Within PBE0, the cesium palladium platinum selenide Cs₂Pd₂PtSe₄ in Fmmm (+0.75% biaxial strain in the (010) plane) is found to have a computed E_gap of 2.52 eV.
Al₃As₃Ga₂Sb₂ in Imm2 (+3% biaxial strain in the (001) plane, other dimensions held) was studied in MACE-MPA-0+D3(BJ) (machine-learned potential), where its lowest optical-branch frequency at the BZ center (negative for an imaginary mode) equals 54.33 cm⁻¹.
Within HSE, AlInPSb in Pmm2 is found to have a computed Eg (direct) of 0.930 eV.
Within rVV10, OsNO2F6 in Cmmm (at 6 GPa) is found to have a computed E_gap of 1.04 eV.
Within LDA, the tungsten germanide WGe₂ in I4/mmm is found to have a formation energy of -0.04 eV/atom.
the aluminum antimonide AlSb in P6₃/mmc (-2% biaxial strain in the (0001) plane) was studied in HSEsol (remark: doubtful), where its E_strain equals 7.974 meV per atom.
Experiment gives unstrained Pt (Fm-3m) a volume of 15.09 Å³/atom (diffraction). fcc Pt (+2% uniaxial strain along [111]) was studied in GFN1-xTB (tight binding), where its V/N equals 17.2 Å³ per atom.
Within HSE, the lithium copper rhodium sulfide LiCu₂Rh₃S₆ in R3̄ is found to have an ω_max(Γ) of the simulation cell of 364.5 cm⁻¹.
Mg₃O₈Si₂Zn in P3̄m1 was studied in PET-OMat-S+D3(BJ) (machine-learned potential), where its V/N equals 10.5 Å³ per atom.
Within DD-r2SCANH, ordered ZnS₀.₂Te₀.₈ in R3m (+1.12% shear strain between [11-20] and [0001]) is found to have a computed Eg (direct) of 1.676 eV.
Measurements on In (I4/mmm) find a volume of 26.02 Å³/atom (diffraction). Within r²SCAN, In in Im-3m is found to have a V/N of 26.6 Å³ per atom.
Within HSE, the iron nickel boride FeNi₃B₂ in Fmm2 (remark: not the ground state) is found to have a computed E_gap of 0.00 eV.